Compound, Symmetry, Case, Functional, Atomic volume [Å³ per atom], experiment
MgSnO₂, #11, -, PET-MAD-S 1.6+D3(BJ) (machine-learned potential), 16, -
HfSnTe2Se2, C2, +1.5% uniaxial strain along [100], PET-MAD-S 1.6+D3(BJ) (machine-learned potential), 35, -
SnGeSi, #44, "(100) biaxial strain, ε = -0.8%", DFT-PBE, 26, -
ordered Si₂.₅Ge₀.₅C₂, #44, -3% [010] uniaxial strain, DFT-PBEsol, 12, -
cobalt blue (CoAl₂O₄), -, "(001) biaxial strain, ε = +3.6%", PET-OMat-S (machine-learned potential), 10, -
Ge2Si, P3m1, -, DFT (LDA), 21, -
TaNb₂C₃, #71, "(100) biaxial strain, ε = -1.2%", MACE-MPA-0 (machine-learned potential), 11, -
ordered Mg₀.₂₅Zn₀.₇₅O, #115, +4.5% [110] uniaxial strain, DFT-PBEsol, 12, -
SrTiO3, P4mm, -, DFT (LDA), 12, SrTiO3 (Pm-3m): volume 11.91 Å³/atom (diffraction)
Co₂PI, #187, -, revPBE, 16, -
Ga₃PAs₂, #119, -, GFN1-xTB (tight binding), 23, -
Ti₂HfMoC₄, #12, -, PET-OMAD-S (machine-learned potential), 10, -